Simulation summary

Formula, Space group, Case, Functional, Result, experimental value
orthorhombic W2MoSi6, "C222, orthorhombic", -, DFT (PBEsol), unit-cell edge length a 4.575 angstrom; lattice constant b 7.933 angstrom; c lattice constant 6.594 angstrom, -
Si3C, P-4m2, "B substituting for C, 1 in 8", DFT (r2SCAN), unit-cell edge length a 3.417 angstrom; c lattice constant 5.071 angstrom; mean dopant-site bond length (CN = 4) 2.054 angstrom; relative change in volume per atom 0.838 %, -
K2ZrO3, Pnma, -, DFT (r2SCAN), unit-cell edge length a 5.885 angstrom; lattice constant b 10.46 angstrom; c lattice constant 6.961 angstrom, "a = 5.93, b = 10.48, c = 7.03 Å (diffraction, on the paper's own axes)"
In5P3As2, Imm2, "Zn substituting for In (next to 3 As and 1 P), 10% Zn", DFT (PBE), unit-cell edge length a 4.239 angstrom; lattice constant b 21.22 angstrom; c lattice constant 5.954 angstrom; mean dopant-site bond length (CN = 4) 2.465 angstrom; relative change in volume per atom -2.609 %, -
orthorhombic NbWMo2S8, "Pmm2, orthorhombic", -, PBE+D3(BJ), unit-cell edge length a 3.189 angstrom; lattice constant b 11.94 angstrom; c lattice constant 5.530 angstrom, -
R8 Si, R-3, "As substituting for Si (site 2 of 2), 12.5% As", DFT (PBEsol), unit-cell edge length a 9.498 angstrom; c lattice constant 5.610 angstrom; mean dopant-site bond length (CN = 4) 2.456 angstrom; relative change in volume per atom 2.515 %, -
orthorhombic TaFeP, "Pnma, orthorhombic", -, DFT (LDA), unit-cell edge length a 6.023 angstrom; lattice constant b 3.537 angstrom; c lattice constant 6.822 angstrom; crystallographic density Dx 12.24 g/cc; avg. NN distance rNN 2.323 angstrom; shortest interatomic distance 2.216 angstrom, -
trigonal TiPd2Te4Se2, "P3m1, trigonal", -, PBE+D3(BJ), unit-cell edge length a 3.848 angstrom; c lattice constant 16.14 angstrom; crystallographic density Dx 7.456 g/cc; avg. NN distance rNN 2.652 angstrom; mean layer spacing 16.14 angstrom, -
WMoS4, -, nanosheet, DFT (PBE), unit-cell edge length a 3.185 angstrom; lattice constant b 5.518 angstrom; avg. NN distance rNN 2.414 angstrom; distance between the outermost atomic planes 3.135 angstrom; mean bond length at the S site for 3-fold coordination 2.416 angstrom, -
rhombohedral BaTiO3, R3m, "Ta substituting for Ti, 1 in 7", DFT (PBE), unit-cell edge length a 5.727 angstrom; c lattice constant 7.018 angstrom; mean dopant-site bond length (CN = 3) 2.013 angstrom; relative change in volume per atom -1.388 %, -
hexagonal MgZn, "P63/mmc, hexagonal", "Al incorporated on the Zn sublattice, 16.7% Al doping", DFT (PBE), unit-cell edge length a 5.340 angstrom; c lattice constant 9.002 angstrom; mean dopant-site bond length (CN = 6) 2.723 angstrom; relative change in volume per atom 1.786 %, -
rhombohedral SnSiGe2, "R3m, rhombohedral", "Al incorporated on the Si sublattice, sublattice concentration 1/7", DFT (PBE), unit-cell edge length a 4.167 angstrom; c lattice constant 20.68 angstrom; mean dopant-site bond length (CN = 4) 2.537 angstrom; relative change in volume per atom 0.300 %, -
TaS2, -, nanosheet, DFT (PBE), unit-cell edge length a 3.381 angstrom; avg. NN distance rNN 2.481 angstrom; distance between the outermost atomic planes 3.062 angstrom; mean bond length at the Ta site for 6-fold coordination 2.481 angstrom, -
tetragonal MgMnTe2, "P-4m2, tetragonal", "Bi incorporated on the Mn sublattice, sublattice concentration 1/8", DFT (PBE), unit-cell edge length a 4.580 angstrom; c lattice constant 6.378 angstrom; mean dopant-site bond length (CN = 4) 3.081 angstrom; relative change in volume per atom 2.437 %, -
rhombohedral Ti2CN, "R-3m, rhombohedral", "Hf incorporated on the Ti sublattice, sublattice concentration 1/14", DFT (PBE), unit-cell edge length a 3.051 angstrom; c lattice constant 14.98 angstrom; mean dopant-site bond length (CN = 6) 2.205 angstrom; relative change in volume per atom 1.861 %, -
rhombohedral In2PSb, "R3m, rhombohedral", "Sn incorporated on the In sublattice (next to 1 P and 3 Sb), 25% Sn doping", DFT (PBEsol), unit-cell edge length a 4.437 angstrom; c lattice constant 21.70 angstrom; mean dopant-site bond length (CN = 4) 2.777 angstrom; relative change in volume per atom 3.209 %, -
MgLa6Pb, P1, -, DFT (PBE), unit-cell edge length a 3.761 angstrom; lattice constant b 6.833 angstrom; c lattice constant 11.21 angstrom; crystallographic density Dx 6.492 g/cc; avg. NN distance rNN 3.433 angstrom; mean bond length at the Pb site for 12-fold coordination 3.594 angstrom, -
delafossite AgRhO2, "R-3m, rhombohedral", "Mn incorporated on the Ag sublattice, 14.3% Mn doping", DFT (PBE), unit-cell edge length a 3.108 angstrom; c lattice constant 18.70 angstrom; mean dopant-site bond length (CN = 2) 1.943 angstrom; relative change in volume per atom -0.650 %, -
orthorhombic Ta2Nb4AsP5, "Imm2, orthorhombic", "Zr incorporated on the Nb sublattice (site 4 of 4), 25% Zr doping", DFT (r2SCAN), unit-cell edge length a 3.376 angstrom; lattice constant b 3.364 angstrom; c lattice constant 35.08 angstrom; mean dopant-site bond length (CN = 6) 2.637 angstrom; relative change in volume per atom 2.784 %, -
tetragonal Li2InAlS4, "I-4, tetragonal", -, DFT (PBE), unit-cell edge length a 5.685 angstrom; c lattice constant 10.78 angstrom, -
InGaSSe, Cm, -, PBE+D3(BJ), unit-cell edge length a 11.06 angstrom; lattice constant b 3.881 angstrom; c lattice constant 4.603 angstrom, -
1H-CaAlSi, "P-6m2, hexagonal", -, DFT (PBEsol), unit-cell edge length a 4.190 angstrom; c lattice constant 4.293 angstrom; crystallographic density Dx 2.421 g/cc; avg. NN distance rNN 2.691 angstrom; shortest interatomic distance 2.419 angstrom, "a = 4.196, c = 4.414 Å (hexagonal 1H, flat AlSi planes, single crystal, synchrotron x-ray and neutron diffraction)"
cubic CaRuO3, "Pm-3m, cubic", -, DFT (PBE), unit-cell edge length a 3.917 angstrom; crystallographic density Dx 5.228 g/cc; avg. NN distance rNN 2.120 angstrom; mean bond length at the Ca site for 12-fold coordination 2.769 angstrom, -
full-Heusler FeCo2Ge, -, -, DFT (PBEsol), unit-cell edge length a 5.666 angstrom, a = 5.743 Å (powder X-ray diffraction)
chalcopyrite LiInTe2, -, -, DFT (r2SCAN), unit-cell edge length a 6.495 angstrom; c lattice constant 12.67 angstrom, "a = 6.398, c = 12.46 Å (chalcopyrite)"
CrOCl, -, nanosheet, DFT (PBEsol), unit-cell edge length a 3.163 angstrom; lattice constant b 3.840 angstrom; distance between the outermost atomic planes 5.050 angstrom, -
rhombohedral Al2PAs, "R3m, rhombohedral", "Ge incorporated on the As sublattice, -1.2% (0001) biaxial strain ({111} of the parent cubic lattice), 14.3% Ge-doped", DFT (PBEsol), unit-cell edge length a 3.894 angstrom; c lattice constant 19.57 angstrom; mean dopant-site bond length (CN = 4) 2.425 angstrom; relative change in volume per atom 0.730 %, -
FeSi-type RuSi, -, -, DFT (PBEsol), unit-cell edge length a 4.688 angstrom; crystallographic density Dx 8.325 g/cc; avg. NN distance rNN 2.378 angstrom; shortest interatomic distance 2.378 angstrom, "a = 4.7 Å (cubic, T^4), density = 8.3 g/cm³ (cubic, T^4)"
ZnAl2O4, I41/amd, "Sn substituting for Al, 1 in 8", DFT (PBE), unit-cell edge length a 5.891 angstrom; c lattice constant 8.314 angstrom; mean dopant-site bond length (CN = 6) 2.174 angstrom; relative change in volume per atom 5.474 %, -
monoclinic Zn2Al5, "C2/m, monoclinic", +1.5% biaxial strain in the (001) plane ({311} of the parent cubic lattice), DFT (PBE), unit-cell edge length a 9.590 angstrom; lattice constant b 2.925 angstrom; c lattice constant 8.298 angstrom, -
cubic ScTaFe2, "Fm-3m, cubic", "Mn incorporated on the Fe sublattice, sublattice concentration 1/16", DFT (PBEsol), unit-cell edge length a 6.058 angstrom; mean dopant-site bond length (CN = 8) 2.618 angstrom; relative change in volume per atom 0.106 %, -
TiSSe, -, "Bi substituting for Se in a sheet, 1 in 12", DFT (PBE), unit-cell edge length a 3.457 angstrom; distance between the outermost atomic planes 3.464 angstrom; mean dopant-site bond length (CN = 3) 3.099 angstrom; relative variation of the area per atom -1.055 %, -